## WMo$_{7}$N$_{8}$ (Cm)
MACE-MPA-0 (machine-learned potential) results
remark: doubtful
compression modulus: 370 GPa

## wolframite-type scandium orthoniobate, +1% biaxial strain in the (001) plane
HSEsol results
calculated E$_{g}$^dir: 5.015 eV
observed: ScNbO4 (P2/c): optical gap 4.8 eV (from a fit with excitons, not a Tauc plot, at room temperature, by diffuse reflectance, on a powder)

## calcium ruthenium trioxide (I4/mcm), on the lattice of SrRuO3
GGA-PBEsol results
net magnetic moment μ: 0.34 Bohr magnetons per atom

## zinc blende SiSn
optB88-vdW results
atomic volume: 28.2 Å³ per atom

## InGaP$_{2}$ (P3m1)
GGA-PBEsol results
C$_{33}$: 159.0 GPa
C$_{44}$: 32.38 GPa

## rhombohedral barium titanium oxide, -1.2% biaxial strain in the (0001) plane
GLLB-SC results
remark: doubtful
orientationally averaged effective hole mass (harmonic average): 1.482 m0

## InScN$_{2}$ (I$\bar{4}$2d)
GGA-PBEsol results
orientationally averaged effective hole mass (harmonic average): 1.624 m0
energy difference ΔE with respect to the P3m1 phase: 26.17 meV/atom

## In$_{2}$ClI (Amm2), +3.6% biaxial strain in the (001) plane
LDA (VWN) results
remark: doubtful
orientationally averaged effective hole mass (harmonic average): 0.378 m0

## titania (Fd$\bar{3}$m), +2.25% biaxial strain in the (001) plane, other dimensions held
GGA-PBEsol results
calculated E$_{g}$^dir: 3.173 eV
observed: unstrained TiO2 (anatase, I41/amd): smallest direct gap 3.98 eV (experiment quoted from earlier work)

## cadmium(II) telluride, +1% uniaxial strain along [111], other dimensions held
GGA-PBEsol results
remark: without LO-TO splitting
highest Γ-point phonon frequency: 139 1/cm
observed: unstrained CdTe (F-43m): highest zone-centre phonon 141 cm⁻¹ (Raman scattering)

## Al$_{4}$P$_{3}$As (Cm), +2.4% biaxial strain in the (001) plane
PBE0@PBE results
calculated E$_{g}$: 2.62 eV

## Y$_{2}$TaNbO$_{8}$ (C2), +1.5% uniaxial strain along [010]
r²SCAN results
strain energy: 1.711 meV/atom
axial stress under uniaxial loading (tensile positive): 3.021 GPa

## cubic potassium tantalum oxide, -2.4% biaxial strain in the (001) plane
HSE06 results
calculated E$_{g}$: 3.15 eV
observed: unstrained KTaO3 (Pm-3m): band gap 3.5 eV (powder, diffuse reflectance)

## Ga$_{3}$AlO$_{6}$ (Cm), -2% uniaxial strain along [010]
GGA-PBEsol results
orientationally averaged effective hole mass (harmonic average): 3.687 m0
strain energy: 3.901 meV/atom
axial stress under uniaxial loading (tensile positive): -5.907 GPa

## 2H-tungsten telluride (P6$_{3}$/mmc)
LDA results
atomic volume: 24.2 Å³ per atom

## HfMoN$_{2}$ (Imm2), -1% uniaxial strain along [100]
GGA-PBE results
density of states within about 0.2 eV of the Fermi energy: 0.364 states/eV per atom
strain energy: 1.500 meV/atom
axial stress under uniaxial loading (tensile positive): -4.044 GPa